Calculated properties

We ran PET-OMat-S (machine-learned potential) on Al2C2NNb5 (space group R-3m, rhombohedral) and found that its V/N is 14.0 Å3/atom. When SnC (tin carbide) (space group P-4m2, tetragonal) is calculated with MS-B86bl, the V/N is 17.6 Å3/atom. Experimentally, VTe2 (C2/m) at ambient pressure has a volume of 24.47 Å³/atom (diffraction). When VTe2 (vanadium telluride) (space group R3m, rhombohedral) (at p = 1 GPa) is calculated with optPBE-vdW, the V/N is 25.8 Å3/atom. When CuCa2GaTe4 (copper calcium gallium telluride) (space group I-42m, tetragonal) is calculated with r²SCAN, the V/N is 35.1 Å3/atom. Experimentally, N2O5 (P63/mmc) has a volume of 11.89 Å³/atom (diffraction). We ran PET-MAD-S 1.6+D3(BJ) (machine-learned potential) on nitronium nitrate (N2O5) and found that its V/N is 11.3 Å3/atom. We ran r2SCAN+SOC on the Al-Nb-W compound Al2NbW5 (space group Cmmm, orthorhombic) and found that its V/N is 15.8 Å3/atom. In experiments on ZnTe (F-43m) at ambient pressure, the volume is 28.08 Å³/atom (diffraction). When ZnTe (zinc telluride) (space group P6422, hexagonal) (at p = 4 GPa) is calculated with r²SCAN, the V/N is 24.3 Å3/atom. We ran LDA on PtNi (space group Pmmn) (+2% uniaxial strain along [001]) and found that its V/N is 12.6 Å3/atom.